{"compound": "CoNiCu₆", "space_group": "P3m1, no. 156", "method": "GGA-PBEsol", "elastic constant C13 [GPa]": 107.0, "elastic constant C33 [GPa]": 319.1, "elastic constant C44 [GPa]": 52.48, "maximum atom-resolved spin moment [μ_B]": 1.578, "Poisson's ratio (Voigt–Reuss–Hill average)": 0.339, "longitudinal wave speed c_L in a polycrystal [km/s]": 5.378}
{"compound": "RbZn₂BO₃Cl₂", "space_group": "R32, no. 155", "method": "GGA-PBEsol", "elastic constant C13 [GPa]": 19.00, "elastic constant C33 [GPa]": 26.82, "elastic constant C44 [GPa]": 7.36, "Poisson's ratio (Voigt–Reuss–Hill average)": 0.312}
{"compound": "SrHOBr", "space_group": "P6₃mc, no. 186", "method": "GGA-PBEsol", "elastic constant C13 [GPa]": 20.18, "elastic constant C33 [GPa]": 62.55, "elastic constant C44 [GPa]": 10.02, "Poisson's ratio (Voigt–Reuss–Hill average)": 0.323, "longitudinal wave speed c_L in a polycrystal [km/s]": 3.800, "S-wave velocity of the polycrystalline material [km/s]": 1.942}
{"compound": "AgCd₂GaS₄", "space_group": "I4̄2m, no. 121", "method": "GGA-PBEsol", "elastic constant C13 [GPa]": 58.24, "elastic constant C33 [GPa]": 79.05, "elastic constant C44 [GPa]": 26.99, "Poisson's ratio (Voigt–Reuss–Hill average)": 0.365, "longitudinal wave speed c_L in a polycrystal [km/s]": 4.370, "S-wave velocity of the polycrystalline material [km/s]": 2.013}
{"compound": "NiAu₂Zn", "space_group": "P4mm, no. 99", "method": "GGA-PBEsol", "elastic constant C13 [GPa]": 161.4, "elastic constant C33 [GPa]": 166.6, "elastic constant C44 [GPa]": 60.39, "Poisson's ratio (Voigt–Reuss–Hill average)": 0.412, "longitudinal wave speed c_L in a polycrystal [km/s]": 3.739, "S-wave velocity of the polycrystalline material [km/s]": 1.447}
{"compound": "MoNi₂", "space_group": "P6/mmm, no. 191", "method": "GGA-PBEsol", "elastic constant C13 [GPa]": 129.8, "elastic constant C33 [GPa]": 529.1, "elastic constant C44 [GPa]": 73.09, "Poisson's ratio (Voigt–Reuss–Hill average)": 0.318, "longitudinal wave speed c_L in a polycrystal [km/s]": 6.393, "S-wave velocity of the polycrystalline material [km/s]": 3.304}
{"compound": "MgSc2Hf", "space_group": "R-3m", "method": "GGA-PBEsol", "elastic constant C13 [GPa]": 22.37, "elastic constant C33 [GPa]": 134.9, "elastic constant C44 [GPa]": 28.72, "Poisson's ratio (Voigt–Reuss–Hill average)": 0.289, "longitudinal wave speed c_L in a polycrystal [km/s]": 4.282, "S-wave velocity of the polycrystalline material [km/s]": 2.332}
{"compound": "Cd₅ZnS₂Se₄", "space_group": "P31m, no. 157", "method": "GGA-PBEsol", "elastic constant C13 [GPa]": 40.69, "elastic constant C33 [GPa]": 92.97, "elastic constant C44 [GPa]": 14.73, "Poisson's ratio (Voigt–Reuss–Hill average)": 0.363, "longitudinal wave speed c_L in a polycrystal [km/s]": 3.871, "S-wave velocity of the polycrystalline material [km/s]": 1.797}
{"compound": "Co₂FeAl", "space_group": "I4/mmm, no. 139", "method": "GGA-PBEsol", "elastic constant C13 [GPa]": 166.2, "elastic constant C33 [GPa]": 295.2, "elastic constant C44 [GPa]": 155.7, "maximum atom-resolved spin moment [μ_B]": 2.736, "Poisson's ratio (Voigt–Reuss–Hill average)": 0.277, "longitudinal wave speed c_L in a polycrystal [km/s]": 6.888, "observed": "CoFe0.5Al0.5 (Pm-3m): ordered moment = 2.68 μB (film, 10 nm, for Fe, 300 K, XMCD sum rules)"}
{"compound": "CaMg₂S₃", "space_group": "P3̄m1, no. 164", "method": "N12", "elastic constant C13 [GPa]": 41.48, "elastic constant C33 [GPa]": 139.1, "elastic constant C44 [GPa]": 49.50, "Poisson's ratio (Voigt–Reuss–Hill average)": 0.233, "longitudinal wave speed c_L in a polycrystal [km/s]": 7.029, "S-wave velocity of the polycrystalline material [km/s]": 4.148}
{"compound": "Mg₂CdZnSe₄", "space_group": "I4̄2m, no. 121", "method": "GGA-PBEsol", "elastic constant C13 [GPa]": 45.20, "elastic constant C33 [GPa]": 64.88, "elastic constant C44 [GPa]": 24.43, "Poisson's ratio (Voigt–Reuss–Hill average)": 0.350, "longitudinal wave speed c_L in a polycrystal [km/s]": 4.149, "S-wave velocity of the polycrystalline material [km/s]": 1.995}
{"compound": "MgLu2Ni9", "space_group": "R3m", "method": "r²SCAN", "elastic constant C13 [GPa]": 94.14, "elastic constant C33 [GPa]": 280.2, "elastic constant C44 [GPa]": 67.02, "maximum atom-resolved spin moment [μ_B]": 0.413, "Poisson's ratio (Voigt–Reuss–Hill average)": 0.302, "longitudinal wave speed c_L in a polycrystal [km/s]": 5.140}
{"compound": "Rh2CoAl3", "space_group": "P4/mmm", "method": "GGA-PBEsol", "elastic constant C13 [GPa]": 135.6, "elastic constant C33 [GPa]": 351.3, "elastic constant C44 [GPa]": 127.7, "maximum atom-resolved spin moment [μ_B]": 0.294, "Poisson's ratio (Voigt–Reuss–Hill average)": 0.263, "longitudinal wave speed c_L in a polycrystal [km/s]": 6.852}
{"compound": "HgAsP", "space_group": "P3m1, no. 156", "method": "GGA-PBEsol", "elastic constant C13 [GPa]": 18.34, "elastic constant C33 [GPa]": 7.05, "elastic constant C44 [GPa]": 2.94, "Poisson's ratio (Voigt–Reuss–Hill average)": 0.280}
{"compound": "ScMoO2", "space_group": "R-3m", "method": "GGA-PBEsol", "elastic constant C13 [GPa]": 152.2, "elastic constant C33 [GPa]": 498.4, "elastic constant C44 [GPa]": 109.2, "Poisson's ratio (Voigt–Reuss–Hill average)": 0.307, "longitudinal wave speed c_L in a polycrystal [km/s]": 7.306, "S-wave velocity of the polycrystalline material [km/s]": 3.852}
{"compound": "MgB₂GeO₆", "space_group": "R3̄, no. 148", "method": "GGA-PBEsol", "elastic constant C13 [GPa]": 69.82, "elastic constant C33 [GPa]": 216.7, "elastic constant C44 [GPa]": 69.46, "Poisson's ratio (Voigt–Reuss–Hill average)": 0.242}